At the r2SCAN level, Nb2W3Mo in Cmmm shows a states at the Fermi level of 0.44 per eV per atom.
According to r2SCAN, NiPtZn3Sn2 in P63/mmc has a mean Bader charge (Ni) of -0.51 e, a mean Bader charge (Pt) of -1.25 e, a mean Bader charge (Zn) of 0.21 e and a mean Bader charge (Sn) of 0.57 e.
At the r2SCAN level, Ni7AlSb2P2 in I4/mmm shows a states at the Fermi level of 0.27 per eV per atom.
At the r2SCAN level, Y3Cu in Immm shows a colour CIELAB (L*) of 75, a colour CIELAB (a*) of 0.00, a colour CIELAB (b*) of -2 and a colour CIELAB (C*) of 2.
At the r2SCAN+U level, EuCuO2 in R-3m shows a volume of 16.3 Å³ per atom. Experimentally, it has a volume of 16.23 Å³/atom (diffraction).
According to r2SCAN, Sc3AgAl3Si2 in P-62m has an electrons per atom (filled shells, Si 3p) of 3.2 and a band centre from the Fermi level (filled shells, Si 3p) of -3.49 eV.
At the r2SCAN level, Pd7Se2 in P21/c shows a resistivity times mean free path along worst axis of 28.7 ×10⁻¹⁶ Ω m².
According to r2SCAN+U, MnNbO4 in P2/c has a formation energy of -2.59 eV per atom.
According to r2SCAN, Ca2CuSi3 in Fmmm has an electrons per atom (filled shells, Cu 3d) of 9.8, a band centre from the Fermi level (filled shells, Cu 3d) of -3.60 eV, an electrons per atom (filled shells, Si 3p) of 3.5 and a band centre from the Fermi level (filled shells, Si 3p) of -3.02 eV.
At the r2SCAN level, Li2PaNpN4 in I-4m2 shows an energy above hull of 18 meV/atom, a cohesive energy of 5.55 eV/atom, a density of 8.28 g/cm³ and a formation energy with spin-orbit coupling of -1.454 eV/atom.
At the r2SCAN+U level, MnNbVO6 in Pca21 shows a hole mass (along c) of 2.6 m_e, a hole mass (along b) of 5.8 m_e and a hole mass (along a) of 14 m_e.
According to r2SCAN, Y5AuSn3 in P63/mcm has a magnetic moment of 0.14 μB per atom.